DFT results

L12 TiIr3, -1% (001) biaxial strain
functional: HSE
volume per atom: 13.9 Å^3/atom
expt.: unstrained TiIr3 (Pm-3m): volume 14.36 Å³/atom (diffraction)